Calculated properties

HfRuCoAl in F-43m by DFT (r2SCAN) → E_form -0.69 eV/atom
Pb2Hg2Zn3Te7 (lead mercury zinc telluride) in R3m by PET-OMat-S (machine-learned potential) (remark: without LO-TO splitting) → top zone-centre optical mode 158 1/cm
Pd3Se2 in R32, at 5 GPa by MACE-MPA-0 (machine-learned potential) (remark: without LO-TO splitting) → top zone-centre optical mode 165 1/cm
Co3NiSi8 (cobalt nickel silicide) in Pm-3m, +4.5% (110) biaxial strain by optB88-vdW → computed VBM–CBM gap 0.00 eV
intermetallic BaYPt2 in P4/mmm by PET-MAD-S 1.6 (machine-learned potential) → lowest zone-center optical phonon frequency (negative if imaginary) 54.64 1/cm
Cd2Mg3S2Te3 in R3m, +1% (0001) biaxial strain by DFT-PBEsol → strain energy per atom 1.336 meV/atom, half-trace of the in-plane stress tensor (compression negative) 0.722 GPa
GaAlAs2 (gallium aluminum arsenide) in P3m1, biaxially strained by +1.5% in the (0001) plane, cell otherwise fixed by DD-RSH-CAM → computed VBM–CBM gap 1.36 eV
Ca2LaTaO6 in C2/m by DFT-PBEsol → average volume per atom 14.1 Å^3/atom
intermetallic MgScHf in I4mm by LDA+SOC → electronic density of states near the Fermi level (within about 0.2 eV) 0.744 states/eV per atom, Fermi velocity averaged over the Fermi surface 2.782 10⁵ m/s
LuAu2In2 in I4/mmm by optB86b-vdW (remark: doubtful) → electronic density of states near the Fermi level (within about 0.2 eV) 0.442 states/eV per atom
I in P2/c by rVV10 → average volume per atom 42.3 Å^3/atom; vs observed: I (Cmce): volume = 42.63 Å³/atom (diffraction)
PdPtF6 (palladium platinum fluoride) in R-3, under uniaxial strain of -0.5% in the [0001] direction by OFR2 → average volume per atom 12.9 Å^3/atom; vs observed: unstrained PdPtF6 (R-3): volume = 13.11 Å³/atom (diffraction)